Calculated properties

crystal; symmetry; theory; V/N [Å3/atom]; lab value
TlSbH2Cl8; P-1; r2SCAN+rVV10; 26.2; -
CaHg3Cl8; No. 8; r2SCAN+rVV10; 32.2; -
K4RaH6; No. 63; r²SCAN; 22.8; -
Zn2Ga; Pnma; r²SCAN; 15.9; -
Ca2PtZn; Amm2; r²SCAN; 24.4; -
CuHfF6; I4/mmm; r2SCAN+U; 16.1; -
MgIrZnSi; No. 186; r²SCAN; 15.5; -
Li3La2PaSe6; No. 12; r2SCAN+rVV10; 24.8; -
Rb5KF5; No. 12; r2SCAN+rVV10; 24.3; -
UTaN2; No. 62; r²SCAN; 12.7; -
Ca4Pd5P5; No. 63; r²SCAN; 18.6; -
Zn2CrF6; P21/c; r2SCAN+U; 12.6; -
CaAg3Al2; No. 191; r²SCAN; 19.7; -
PdAu2In2; R-3m; r²SCAN; 18.4; -
Na8GeP4; Fd-3m; r²SCAN; 23.0; -
C4H11NO2; No. 14; r2SCAN+rVV10; 7.4; volume 7.95 Å³/atom (200 K, diffraction)
C12H12Br2Cl2CuN2; No. 2; r2SCAN+rVV10; 11.8; volume 12.40 Å³/atom (111 K, diffraction)
Cu3TiO4; C2/m; r2SCAN+U; 11.9; -
Zr2O(AsO4)2; No. 64; r²SCAN; 14.4; -
silver bismuth sulphide; No. 15; r²SCAN; 23.6; AgBiS2 (P-3m1): volume 22.79 Å³/atom (diffraction)
CuCoMnO4; P4122; r2SCAN+U; 9.8; -
Sr2OIBr; C2/m; r2SCAN+rVV10; 32.3; -
Sc3CuGa3Ge2; No. 189; r²SCAN; 17.1; -
NpCmPo6; No. 38; r2SCAN+rVV10; 34.0; -